Q: What does PET-OMat-S (machine-learned potential) give for 33R-SiC (R3m)?
A: The volume is 10.5 Å³ per atom.
Experimentally, SiC (P3m1) has a volume of 10.33 Å³/atom (diffraction).

Q: What does PET-OMAD-S (machine-learned potential) give for ordered Mg0.25Zn0.75Se (P3m1) (ε_biax = +3% in the (0001) plane)?
A: The volume is 24.2 Å³ per atom.

Q: What does PBE+D3 give for CeS (Fm-3m)?
A: The volume is 22.5 Å³ per atom.
In the lab, it shows a volume of 24.11 Å³/atom (diffraction).

Task: estimate the MACE-MPA-0 (machine-learned potential) result for BiSbSTe2 (Pm).
Answer: volume 33.3 Å³ per atom

Q: What does DFT (PBE) give for Ba2FeTaO6 (P4/mmm) (spins ferromagnetic)?
A: The volume is 13.9 Å³ per atom.

Task: estimate the DFT (PBE) result for In2AlN3 (Cmc21) (ε_biax = -1.6% in the (100) plane).
Answer: volume 13.7 Å³ per atom

Q: What does r2SCAN+rVV10 give for ordered HfS0.5Se1.5 (P3m1)?
A: The volume is 24.4 Å³ per atom.

Q: What does GFN1-xTB (tight binding) give for ordered ZrW0.5Mo0.5S4 (P3m1) (uniaxial [1-100] strain of -1.5%) (remark: doubtful: it relaxed to a cell whose proportions differ from the given one's by over 8%)?
A: The volume is 19.1 Å³ per atom.

Q: What does PET-OMat-S (machine-learned potential) give for D019 V3Sn (under 4 GPa)?
A: The volume is 15.2 Å³ per atom.
Measurements on V3Sn (P63/mmc) at ambient pressure find a volume of 15.99 Å³/atom (diffraction).

Q: What does MACE-MPA-0 (machine-learned potential) give for Cs2NaCrF6 (Fm-3m)?
A: The volume is 17.7 Å³ per atom.
As measured, Cs2NaCrF6 (R-3m) has a volume of 16.88 Å³/atom (diffraction).

Q: What does DFT (PBEsol) give for Al2O2Se (I4/mmm)?
A: The volume is 12.3 Å³ per atom.

Q: What does MACE-MPA-0 (machine-learned potential) give for NbTi2Mo3N6 (P3m1) (under 5 GPa)?
A: The volume is 10.1 Å³ per atom.

Q: What does EAM (force field) give for WMo (P2/m) (+3% biaxial strain in the (001) plane)?
A: The volume is 16.4 Å³ per atom.

Q: What does DFT-LDA give for BAlAsSb (R3m)?
A: The volume is 20.0 Å³ per atom.

Q: What does PBE+D3(BJ) give for Ag2FBr (Amm2) (under 8 GPa)?
A: The volume is 16.7 Å³ per atom.

Task: estimate the DFT (PBE) result for B20 nickel monosilicide.
Answer: volume 11.5 Å³ per atom
In the lab, NiSi (Pnma) shows a volume of 12.09 Å³/atom (diffraction).